We ran B1WC on neutral S on the Se site (site 1 of 3) in GaPSSe3 (P1) (36-atom host supercell) and found that its calculated widest gap near the Fermi level is 2.759 eV and its calculated gap between filled and empty levels is 2.759 eV.

We ran HISS on rhombohedral bismuth telluride and found that its calculated widest gap near the Fermi level is 1.063 eV and its calculated gap between filled and empty levels is 1.063 eV. As measured, it has a band gap of 0.15 eV (tellurobismuthite).

We ran HSE06 on a neutral vacant U site in α-UH2O4 (56-atom host supercell) and found that its calculated widest gap near the Fermi level is 3.583 eV and its calculated gap between filled and empty levels is 3.583 eV.

When neutral Ar at an interstitial site in HgAuKS2 (P-1) (30-atom host supercell) is calculated with DD-RSH-CAM, the calculated widest gap near the Fermi level is 3.252 eV and the calculated gap between filled and empty levels is 3.252 eV.

We ran PBEsol on IrGeSe (P-1) and found that its calculated widest gap near the Fermi level is 0.720 eV and its calculated gap between filled and empty levels is 0.720 eV.

We ran mBJ on Zn5MgO6 (Pm) and found that its calculated widest gap near the Fermi level is 2.809 eV and its calculated gap between filled and empty levels is 2.809 eV.

We ran rMS-RPBEl on Ge substituting for Sb (site 3 of 3) in InAl5As3Sb3 (P3m1) (1 in 9) and found that its calculated widest gap near the Fermi level is 0.336 eV and its calculated gap between filled and empty levels is 0.000 eV.

We ran HSE06 on an Al-on-Zn substitution (site 1 of 2) in Zn2Cd4MgTe7 (Imm2) (on 1 of 4 sublattice sites) (remark: doubtful: the cell isn't fully relaxed) and found that its calculated widest gap near the Fermi level is 1.575 eV and its calculated gap between filled and empty levels is 0.000 eV.

We ran r2SCAN on neutral F at an interstitial site in Nb4VO12 (P1) (34-atom host supercell) and found that its calculated widest gap near the Fermi level is 1.490 eV and its calculated gap between filled and empty levels is 0.731 eV.

We ran HSEsol on a neutral Se vacancy (site 2 of 4) in SnPt2S2Se4 (Cm) (36-atom cell) and found that its calculated widest gap near the Fermi level is 0.525 eV and its calculated gap between filled and empty levels is 0.525 eV.

We ran OFR2 on Mo substituting for Nb in InNbO4 (P2/c) (1 in 4) and found that its calculated widest gap near the Fermi level is 2.354 eV and its calculated gap between filled and empty levels is 0.238 eV.

We ran vdW-DF-cx on neutral Li at an interstitial site in PtZrSe4 (C2/m) (36-atom host supercell) and found that its calculated widest gap near the Fermi level is 0.249 eV and its calculated gap between filled and empty levels is 0.000 eV.

We ran HSE06 on neutral In on the Ga site (site 1 of 2) in Ga2InP3 (R3) (24-atom host supercell) and found that its calculated widest gap near the Fermi level is 1.694 eV and its calculated gap between filled and empty levels is 1.694 eV.

We ran MS0 on a neutral vacant I site (next to 3 K and 3 Rb) in K2RbI3 (P-3m1) (24-atom host supercell) and found that its calculated widest gap near the Fermi level is 3.378 eV and its calculated gap between filled and empty levels is 0.502 eV.

When α-tin monosulfide (Pnma) is calculated with r2SCAN+rVV10, the calculated widest gap near the Fermi level is 0.994 eV and the calculated gap between filled and empty levels is 0.994 eV. In the lab, it shows a band gap of 1.07 eV (orthorhombic, ceramic).

When hexagonal GaYO3 (P63cm) is calculated with DD-PBE0, the calculated widest gap near the Fermi level is 5.539 eV and the calculated gap between filled and empty levels is 5.539 eV.

When a neutral vacant O site (next to 4 Li and 2 Ru) in RuLi3O4 (P2/c) (32-atom host supercell) is calculated with evGW@r2SCAN, the calculated widest gap near the Fermi level is 2.755 eV and the calculated gap between filled and empty levels is 2.755 eV.

When CsO (cesium peroxide) (Cmce) is calculated with HSE06, the calculated widest gap near the Fermi level is 3.117 eV and the calculated gap between filled and empty levels is 3.117 eV.

We ran HSE06 on neutral interstitial Ga in Ga2In3P4Sb (P1) (40-atom host supercell) and found that its calculated widest gap near the Fermi level is 1.030 eV and its calculated gap between filled and empty levels is 0.000 eV.

We ran HSE06 on a Zn-on-Ga substitution in BiGaPt2Zr2 (I-42d) (on 1 of 4 sublattice sites) and found that its calculated widest gap near the Fermi level is 1.107 eV and its calculated gap between filled and empty levels is 0.000 eV.

We ran HSE06 on a Ba-on-Sr substitution in SrB6 (strontium hexaboride) (Pm-3m) (on 1 of 8 sublattice sites) and found that its calculated widest gap near the Fermi level is 0.365 eV and its calculated gap between filled and empty levels is 0.365 eV. Experimentally, undoped SrB6 (cubic hexaboride, Pm-3m) has a band gap of 1.15 eV (single crystal, ARPES).

When SnGe12Si3 (Pm) is calculated with r2SCANh, the calculated widest gap near the Fermi level is 0.763 eV and the calculated gap between filled and empty levels is 0.763 eV.

When I substituting for Te (site 2 of 4) in Sb6S2Te7 (C2/m) (1 in 21) is calculated with r2SCAN (remark: doubtful: the cells may differ in a second way, such as a distortion that only some of them made, so their differences needn't come from the stated change), the calculated widest gap near the Fermi level is 0.454 eV.

When a Zr-on-In substitution in zinc-blende indium arsenide (on 1 of 27 sublattice sites) is calculated with HSE06, the calculated widest gap near the Fermi level is 0.537 eV and the calculated gap between filled and empty levels is 0.000 eV. Experimentally, undoped InAs (cubic, F-43m) has a band gap of 0.36 eV (300 K).